DFT results

crystal	space group	theory	average volume per atom [Å3/atom]	expt.
Pb$_3$OsSc$_5$	P6$_3$/mcm, no. 193	DFT (r2SCAN)	22.9	-
CsK(ClO4)2	P4	hybrid DFT (HSE06)	18.4	-
Ir$_2$NiTa	Pmma, no. 51	DFT (r2SCAN)	14.0	-
MnCoBi$_2$O$_6$	R3, no. 146	DFT (r2SCAN)	11.9	-
IrHo	Pm$\bar{3}$m, no. 221	DFT-PBE	19.8	volume = 19.36 Å³/atom (diffraction)
Mg6As2O11	P-1	DFT-PBE	11.1	-
KAlF4	I41/a	DFT-PBE	16.5	KAlF4 (P4/mbm): volume = 13.04 Å³/atom (diffraction)
Zn$_3$KCs$_2$As$_3$	P6$_3$/mmc, no. 194	r2SCAN+rVV10	28.5	-
sulvanite copper niobium selenide	-	hybrid DFT (HSE06)	23.6	-
Au$_2$BaS$_2$	I4/mmm, no. 139	HSEsol	21.6	Au2BaS2 (I41/amd): volume = 26.10 Å³/atom (293 K, diffraction)
Zn$_2$Mn$_2$LiP$_3$	P3m1, no. 156	r2SCAN+rVV10	17.2	-
barium nickel vanadate	R$\bar{3}$, no. 148	DFT-PBEsol	12.2	volume = 12.55 Å³/atom (diffraction)